[PBEsol] HfZnGa2 in P4/mmm, No. 123, fixed TiZnGa2 cell: basal-plane resistivity due to electron-phonon scattering at 300 K = 5.814 μΩ-cm, phonon contribution to the c-axis resistivity at 300 K = 5.100 μΩ-cm, dimensionless electron–phonon coupling λel-ph = 0.191, 300 K electron mean free path = 23.86 nm
[r2SCAN] Y3AlN in Pm-3m, +1.6% biaxial strain in the (111) plane, other dimensions held: basal-plane resistivity due to electron-phonon scattering at 300 K = 27.75 μΩ-cm, phonon contribution to the c-axis resistivity at 300 K = 27.41 μΩ-cm, dimensionless electron–phonon coupling λel-ph = 0.228, 300 K electron mean free path = 8.620 nm
[r2SCAN] Ti2Ge in I4/mmm: basal-plane resistivity due to electron-phonon scattering at 300 K = 65.47 μΩ-cm, phonon contribution to the c-axis resistivity at 300 K = 33.74 μΩ-cm, dimensionless electron–phonon coupling λel-ph = 0.259, 300 K electron mean free path = 6.834 nm
[r2SCAN] Sc5RuAl4 in P4/mmm: basal-plane resistivity due to electron-phonon scattering at 300 K = 21.06 μΩ-cm, phonon contribution to the c-axis resistivity at 300 K = 26.45 μΩ-cm, dimensionless electron–phonon coupling λel-ph = 0.189, 300 K electron mean free path = 10.94 nm
[r2SCAN] YHfIr2 in P4/mmm: basal-plane resistivity due to electron-phonon scattering at 300 K = 25.83 μΩ-cm, phonon contribution to the c-axis resistivity at 300 K = 18.46 μΩ-cm, dimensionless electron–phonon coupling λel-ph = 0.430, 300 K electron mean free path = 9.048 nm
[PBEsol] Hf4GaAlN2 in P-6m2, on the lattice of Ti4GaAlN2: basal-plane resistivity due to electron-phonon scattering at 300 K = 14.95 μΩ-cm, phonon contribution to the c-axis resistivity at 300 K = 20.86 μΩ-cm, dimensionless electron–phonon coupling λel-ph = 0.282, 300 K electron mean free path = 10.13 nm
[r2SCAN] HfTiPd2Cu2Al2 in P-4m2, No. 115: basal-plane resistivity due to electron-phonon scattering at 300 K = 39.88 μΩ-cm, phonon contribution to the c-axis resistivity at 300 K = 42.97 μΩ-cm, dimensionless electron–phonon coupling λel-ph = 0.423, 300 K electron mean free path = 4.633 nm
[r2SCAN] LaTiAu2Ga in I-4m2, No. 119: basal-plane resistivity due to electron-phonon scattering at 300 K = 87.37 μΩ-cm, phonon contribution to the c-axis resistivity at 300 K = 205.2 μΩ-cm, dimensionless electron–phonon coupling λel-ph = 0.609, 300 K electron mean free path = 2.130 nm
[PBEsol] YAg2Al in P63/mmc, No. 194, fixed YPd2Al cell: basal-plane resistivity due to electron-phonon scattering at 300 K = 15.09 μΩ-cm, phonon contribution to the c-axis resistivity at 300 K = 38.52 μΩ-cm, dimensionless electron–phonon coupling λel-ph = 0.383, 300 K electron mean free path = 6.685 nm
[r2SCAN] LaRuCoB2 in I-4m2, No. 119: basal-plane resistivity due to electron-phonon scattering at 300 K = 27.08 μΩ-cm, phonon contribution to the c-axis resistivity at 300 K = 31.16 μΩ-cm, dimensionless electron–phonon coupling λel-ph = 0.209, 300 K electron mean free path = 11.22 nm
[PBEsol] SrIn2 in P4/nmm: basal-plane resistivity due to electron-phonon scattering at 300 K = 22.35 μΩ-cm, phonon contribution to the c-axis resistivity at 300 K = 200.2 μΩ-cm, dimensionless electron–phonon coupling λel-ph = 0.323, 300 K electron mean free path = 9.339 nm
[r2SCAN] Nb2SiSb3 in P-4m2, No. 115: basal-plane resistivity due to electron-phonon scattering at 300 K = 45.54 μΩ-cm, phonon contribution to the c-axis resistivity at 300 K = 74.24 μΩ-cm, dimensionless electron–phonon coupling λel-ph = 0.308, 300 K electron mean free path = 6.074 nm
[PBEsol] Mo2C in P-3m1, on the lattice of Ta2C: basal-plane resistivity due to electron-phonon scattering at 300 K = 19.68 μΩ-cm, phonon contribution to the c-axis resistivity at 300 K = 13.87 μΩ-cm, dimensionless electron–phonon coupling λel-ph = 0.537, 300 K electron mean free path = 4.772 nm [observed: unstrained Mo2C (Pbcn): electron–phonon coupling constant 0.51 (polycrystal, by McMillan's formula, inverted McMillan formula); unstrained Mo2C (hexagonal, P63/mmc): resistivity 57 μΩ cm, resistivity 41 μΩ cm (single crystal, along c, approximate, annealed at 2200 C for 4 h)]
[r2SCAN] TaNb2Si3C6 in P3m1, No. 156, fixed TaTi2Si3C6 cell: basal-plane resistivity due to electron-phonon scattering at 300 K = 86.33 μΩ-cm, phonon contribution to the c-axis resistivity at 300 K = 439.0 μΩ-cm, dimensionless electron–phonon coupling λel-ph = 0.687, 300 K electron mean free path = 2.534 nm
[PBEsol] WIr in P4/mmm, No. 123: basal-plane resistivity due to electron-phonon scattering at 300 K = 6.979 μΩ-cm, phonon contribution to the c-axis resistivity at 300 K = 7.800 μΩ-cm, dimensionless electron–phonon coupling λel-ph = 0.344, 300 K electron mean free path = 12.79 nm
[r2SCAN] Ta2W3C2N3 in P3m1: basal-plane resistivity due to electron-phonon scattering at 300 K = 30.94 μΩ-cm, phonon contribution to the c-axis resistivity at 300 K = 45.58 μΩ-cm, dimensionless electron–phonon coupling λel-ph = 0.404, 300 K electron mean free path = 8.997 nm
[r2SCAN] BaCaCuGa in R3m, No. 160: basal-plane resistivity due to electron-phonon scattering at 300 K = 56.16 μΩ-cm, phonon contribution to the c-axis resistivity at 300 K = 76.36 μΩ-cm, dimensionless electron–phonon coupling λel-ph = 0.414, 300 K electron mean free path = 5.500 nm
[PBEsol] W2V3C5 in P-6m2, No. 187: basal-plane resistivity due to electron-phonon scattering at 300 K = 42.07 μΩ-cm, phonon contribution to the c-axis resistivity at 300 K = 154.5 μΩ-cm, dimensionless electron–phonon coupling λel-ph = 0.880, 300 K electron mean free path = 2.164 nm
[r2SCAN] Lu2NS in R3m, No. 160, fixed Sc2NS cell: basal-plane resistivity due to electron-phonon scattering at 300 K = 19.84 μΩ-cm, phonon contribution to the c-axis resistivity at 300 K = 90.76 μΩ-cm, dimensionless electron–phonon coupling λel-ph = 0.376, 300 K electron mean free path = 6.284 nm
[PBEsol] LaCoGa3 in I4mm, on the lattice of LaCoSi3: basal-plane resistivity due to electron-phonon scattering at 300 K = 42.66 μΩ-cm, phonon contribution to the c-axis resistivity at 300 K = 77.87 μΩ-cm, dimensionless electron–phonon coupling λel-ph = 0.861, 300 K electron mean free path = 2.785 nm
[PBEsol] WCu2Ag in P4/mmm, No. 123, fixed WPd2Ag cell: basal-plane resistivity due to electron-phonon scattering at 300 K = 13.61 μΩ-cm, phonon contribution to the c-axis resistivity at 300 K = 26.78 μΩ-cm, dimensionless electron–phonon coupling λel-ph = 0.385, 300 K electron mean free path = 7.982 nm
[r2SCAN] Ti2ZnSn in P4/mmm, on the lattice of Ti2ZnAl: basal-plane resistivity due to electron-phonon scattering at 300 K = 19.66 μΩ-cm, phonon contribution to the c-axis resistivity at 300 K = 40.95 μΩ-cm, dimensionless electron–phonon coupling λel-ph = 0.372, 300 K electron mean free path = 5.037 nm
[r2SCAN] ZrCo2BSi in I4mm, No. 107: basal-plane resistivity due to electron-phonon scattering at 300 K = 26.79 μΩ-cm, phonon contribution to the c-axis resistivity at 300 K = 10.99 μΩ-cm, dimensionless electron–phonon coupling λel-ph = 0.304, 300 K electron mean free path = 7.606 nm
[PBEsol] TaIr3 in P63/mmc: basal-plane resistivity due to electron-phonon scattering at 300 K = 10.11 μΩ-cm, phonon contribution to the c-axis resistivity at 300 K = 7.271 μΩ-cm, dimensionless electron–phonon coupling λel-ph = 0.206, 300 K electron mean free path = 17.33 nm
[PBEsol] NiGe in P4/nmm: basal-plane resistivity due to electron-phonon scattering at 300 K = 13.00 μΩ-cm, phonon contribution to the c-axis resistivity at 300 K = 7.864 μΩ-cm, dimensionless electron–phonon coupling λel-ph = 0.251, 300 K electron mean free path = 12.65 nm [observed: NiGe (Pnma): resistivity 15 μΩ cm (film), resistivity 13.5 μΩ cm (film, 73 nm, 295 K)]
[r2SCAN] Ir2Au in I4/mmm, No. 139: basal-plane resistivity due to electron-phonon scattering at 300 K = 14.01 μΩ-cm, phonon contribution to the c-axis resistivity at 300 K = 13.74 μΩ-cm, dimensionless electron–phonon coupling λel-ph = 0.412, 300 K electron mean free path = 7.000 nm
[r2SCAN] YScAl6 in P-6m2, No. 187: basal-plane resistivity due to electron-phonon scattering at 300 K = 21.86 μΩ-cm, phonon contribution to the c-axis resistivity at 300 K = 12.33 μΩ-cm, dimensionless electron–phonon coupling λel-ph = 0.306, 300 K electron mean free path = 10.20 nm
[r2SCAN] Ti3Ta3Al2C4 in P-3m1: basal-plane resistivity due to electron-phonon scattering at 300 K = 33.15 μΩ-cm, phonon contribution to the c-axis resistivity at 300 K = 148.8 μΩ-cm, dimensionless electron–phonon coupling λel-ph = 0.428, 300 K electron mean free path = 8.259 nm
[r2SCAN] Rh3NiAl4 in P4/mmm: basal-plane resistivity due to electron-phonon scattering at 300 K = 7.271 μΩ-cm, phonon contribution to the c-axis resistivity at 300 K = 10.47 μΩ-cm, dimensionless electron–phonon coupling λel-ph = 0.205, 300 K electron mean free path = 31.71 nm
[r2SCAN] CaPdCuZn in R3m: basal-plane resistivity due to electron-phonon scattering at 300 K = 7.424 μΩ-cm, phonon contribution to the c-axis resistivity at 300 K = 22.21 μΩ-cm, dimensionless electron–phonon coupling λel-ph = 0.364, 300 K electron mean free path = 11.51 nm
[PBEsol] ZrHfN2 in R-3m, on the lattice of YHfN2: basal-plane resistivity due to electron-phonon scattering at 300 K = 19.28 μΩ-cm, phonon contribution to the c-axis resistivity at 300 K = 23.66 μΩ-cm, dimensionless electron–phonon coupling λel-ph = 0.846, 300 K electron mean free path = 4.124 nm
[r2SCAN] face-centered tetragonal In: basal-plane resistivity due to electron-phonon scattering at 300 K = 10.27 μΩ-cm, phonon contribution to the c-axis resistivity at 300 K = 11.09 μΩ-cm, dimensionless electron–phonon coupling λel-ph = 1.194, 300 K electron mean free path = 7.282 nm [observed: resistivity 8.3 μΩ cm (tetragonal, single crystal, in the basal plane, 298 K), resistivity 8 μΩ cm (tetragonal, single crystal, along c, 298 K), electron–phonon coupling constant 0.805 (tunnelling)]